Computed values

Task: estimate the DFT-PBEsol result for K4SSe in P4/mmm, No. 123.
Answer: bulk elastic modulus 19 GPa

Q: What does DFT-PBEsol give for Pd8Te in I4/mmm, No. 139 (under uniaxial strain of +1% in the [001] direction)?
A: The calculated band gap E_g is 0.00 eV.

Q: What does SevenNet-0 (machine-learned potential) give for FeCuZn6 in P4/mmm, No. 123 (remark: not the ground state)?
A: The lowest q = 0 optical phonon frequency ν_opt (minus sign if imaginary) is 80.10 1/cm.

Q: What does DFT-r2SCAN give for Cu2CdSnSTe3 in Cm, No. 8 (at p = 1 GPa) (remark: without LO-TO splitting)?
A: The highest Γ-point phonon frequency is 296 1/cm.

Task: estimate the TM result for CaGeF6 in Fm-3m, No. 225.
Answer: E_form -3.09 eV atom⁻¹

Q: What does DFT-PBEsol give for Li2LuAlO4 in I-42m, No. 121?
A: The Hill shear modulus is 35.01 GPa, the Young's modulus (Voigt–Reuss–Hill average) is 94.49 GPa, the C11 is 314.1 GPa, the C12 is 85.60 GPa and the C13 is 76.64 GPa.

Q: What does DFT-PBEsol give for wurtzite beryllium telluride (remark: without LO-TO splitting)?
A: The highest Γ-point phonon frequency is 512 1/cm.
Measurements on BeTe (F-43m) find a highest zone-centre phonon of 461 cm⁻¹ (film, Raman scattering).

Q: What does PET-OMat-S (machine-learned potential) give for CoPtGe in F-43m, No. 216?
A: The lowest q = 0 optical phonon frequency ν_opt (minus sign if imaginary) is 183.1 1/cm.

Task: estimate the rVV10 result for Ti2S3Te in P3m1, No. 156.
Answer: electronic DOS in a window of about ±0.2 eV centered on the Fermi energy 0.401 states/eV per atom, Hill shear modulus 22.63 GPa, Young's modulus (Voigt–Reuss–Hill average) 56.87 GPa, C11 112.1 GPa, C12 28.96 GPa and C13 14.04 GPa

Q: What does DFT-r2SCAN give for Mg3ZnO4 in P-6m2, No. 187 (biaxial ε_∥ = -0.75%, (0001) plane)?
A: The calculated minimum vertical band gap is 3.319 eV.

Q: What does DFT-r2SCAN give for Sn4SiGe3 in R3m, No. 160?
A: The atomic volume is 28.5 Å^3/atom.

Q: What does DFT-HSE06 give for Sn3CSi6 in Cm?
A: The E_form is 0.26 eV atom⁻¹.

Q: What does optB88-vdW give for Ag3Al in Pm-3m (on the lattice of Ag3In)?
A: The calculated band gap E_g is 0.00 eV.

Task: estimate the DFT-PBEsol result for NbIr in P21/m.
Answer: unit-cell edge length a 2.822 Å, b 4.570 Å, c-axis length 4.898 Å, D_calc 15.05 g/cm³, mean nearest-neighbour (NN) spacing 2.637 Å and β angle of the conventional unit cell 94.93 deg
In experiments on NbIr (L1_0, P4/mmm), the density is 15.2 g/cm³.

Task: estimate the DFT-r2SCAN result for Mo3N in P6322.
Answer: E_form -0.21 eV atom⁻¹

Q: What does B1WC give for rhombohedral LaGaO3 in R-3c (+3.6% uniaxial strain along [1-100], other dimensions held)?
A: The calculated minimum vertical band gap is 4.821 eV.
Experimentally, unstrained LaGaO3 (Pnma) has a band gap of 4.4 eV.